Y2MoTe3O12 (Pnma): theory against experiment

### Volume
| source | value | notes |
|---|---|---|
| r2SCAN+D4 | 14 Å³/atom | calculated |
| HSE06+D3 | 13.63 Å³/atom | calculated |
| r2SCAN+rVV10 | 13.89 Å³/atom | calculated |
| measured | 13.95 Å³/atom | 298 K, diffraction |